Computed values

MEAM (force field) run on Pt2Mo-type VNi2, (100) in-plane biaxial strain of -1.5% (remark: doubtful: it relaxed to a cell whose proportions differ from the given one's by over 8%) finished: atomic volume = 12.0 Å³/atom [experimental value: unstrained VNi2 (Immm): volume = 11.57 Å³/atom (diffraction)]